Crystal & Symmetry & Case & Method & Remark & Result & expt. \\
\hline
tetragonal ZnHgTe$_2$ & #115 & -1.5% uniaxial strain along [110] & PBE+D4 & - & strain energy per atom 0.604 meV per atom; applied uniaxial stress (σ > 0 for tension) -0.390 GPa & - \\
B2 ZrCu & - & +0.8% uniaxial strain along [110] & DFT (PBEsol) & - & mass per unit volume 7.675 g/cm^3; mean nearest-neighbour (NN) spacing 2.786 angstrom; min. Zr–1NN distance 2.786 angstrom; longest Zr–neighbour distance in the first coordination sphere 2.797 angstrom & unstrained ZrCu (amorphous): density = 7.3 g/cm³ (melt-spun metallic glass ribbon) \\
monoclinic GeHfO$_4$ & #4 & - & DFT (PBE) & - & CBM effective mass 0.69 mₑ & - \\
orthorhombic Fe$_2$SeS & #26 & - & WC & doubtful & DOS within ~0.2 eV of E$_F$ 0.550 states/eV per atom & - \\
Sn$_2$ZrHfS$_8$ & - & nanosheet & WC & - & ionization energy 6.6 eV & - \\
rhombohedral Au$_4$BaS$_6$ & #166 & - & DFT (PBE) & - & mass per unit volume 4.972 g/cm^3; mean nearest-neighbour (NN) spacing 2.513 angstrom; cell parameter a 7.829 angstrom; unit cell dimension c 21.10 angstrom; average of the 6 shortest interatomic distances from the Ba site 3.193 angstrom & - \\
Sn2ZnSe3 & I4/mmm & - & rev-vdW-DF2 & - & ΔH$_f$ -0.4 eV/atom & - \\
wurtzite gallium arsenide & #186 & +2.4% uniaxial strain along [11-20] & Tersoff (force field) & - & volume 23 Å³ per atom & unstrained GaAs (F-43m): volume = 22.59 Å³/atom (diffraction) \\
Se & P3121 & - & DFT (PBEsol) & - & CBM effective mass 0.08 mₑ & - \\
CoTe2 & - & sheet & MS2 & - & DOS within ~0.2 eV of E$_F$ 0.499 states/eV per atom & - \\
monoclinic SnSiO$_4$ & #14 & - & TPSS & - & CBM effective mass 0.28 mₑ & - \\
hexagonal NbNaS$_2$ & #194 & - & r2SCAN meta-GGA & - & calculated E$_g$^dir 1.539 eV & - \\